Calculated properties

crystal	symmetry	system	theory	remark	computed band gap [eV]	lab value
Bi2S3	-	sheet, two layers, parallel, S over S	LDA	-	0.86	-
GeCAs₂O	No. 9	-	HSE06@PBE	-	1.19	-
ZrTiSiGe	No. 6	-	r2SCAN	-	0.00	-
K₂SeBr₃Cl₃	No. 160	1 + 1 superlattice	r2SCAN	-	2.25	-
AsSbSe₂Te	-	two-dimensional crystal	HSE06@PBE	-	1.28	-
ZrSSe	-	two-dimensional crystal, two layers, turned 180°, S over Zr	HSE06@PBE	-	1.40	-
ZrCl₄	No. 13	-	r2SCAN+D3(BJ)	-	3.97	-
zinc-blende AlP	-	-	GW (G0W0 from PBE)	-	2.34	band gap = 2.42 eV (298 K)
In₂Te₃	-	two-dimensional crystal, two layers, parallel, Te over Te	LDA	-	0.00	-
chalcopyrite AgGaS₂	-	-	HSE06@PBE	-	2.03	band gap = 2.73 eV (direct)
AgAuYTlO₄	No. 187	2 + 2 superlattice	AM05	-	0.00	-
GaAlBiSb	P3m1	1 + 1 superlattice	r2SCAN+D4	doubtful: so small a gap may close between the k-points	0.03	-
In2S3	-	sheet, two layers, parallel, S over a deeper S	HSEsol	-	1.53	-
h-ScN	-	-	HSEsol	-	1.36	ScN (Fm-3m): band gap = 0.9 eV
Ta	No. 229	-	PBE+SOC	-	0.00	band gap = 0 eV (a metal, no gap)
ordered AlSb₀.₂₅As₀.₇₅	No. 156	-	B3PW91	-	1.68	-
TaNb3BiAsP2	Pmm2	1 + 1 superlattice	rVV10	-	0.00	-
Cu₂MnSnSe₂S₂	No. 42	1 + 1 superlattice	PBE	-	0.00	-
HfTiSiGe	No. 6	-	r2SCAN+rVV10	-	0.00	-
ZrCrN₂	No. 123	-	TPSS	-	0.00	-
Mg₂ZnCdHg₂Te₆	No. 31	2 + 2 superlattice	PBE0@PBE	-	2.07	-
Ti₂PdPtGeSi	No. 115	2 + 2 superlattice	revTPSS	-	0.85	-
V2TaTiC4	P2/m	1 + 1 superlattice	AM05	-	0.00	-
ZrN	No. 194	-	WC	-	0.00	ZrN (NaCl type, Fm-3m): band gap = 0 eV (a metal, no gap)
ordered Cd₀.₅Mg₀.₅Te	No. 122	-	HSE06@PBE	-	2.34	-
SbAsS₂I₂	No. 11	4 + 4 superlattice	PBE0@PBE	-	2.82	-
Sb₂SeTe₂	-	two-dimensional crystal, two layers, turned 180°, Se over a deeper Te	LDA	-	0.38	-
WS₂	-	two-dimensional crystal, two layers, parallel, S over a hollow	HSE06	-	1.88	-
KNbO₃	No. 99	-	PBE	-	1.59	-
Sc₂AlInN₄	No. 119	1 + 1 superlattice	mBJ	-	2.24	-
Zn2SeTe	P3m1	-	HSE03	-	1.23	ZnSe0.5Te0.5 (alloy, F-43m): band gap = 2.3 eV
Pb3CdSe4	C2/m	-	r2SCAN	-	1.11	-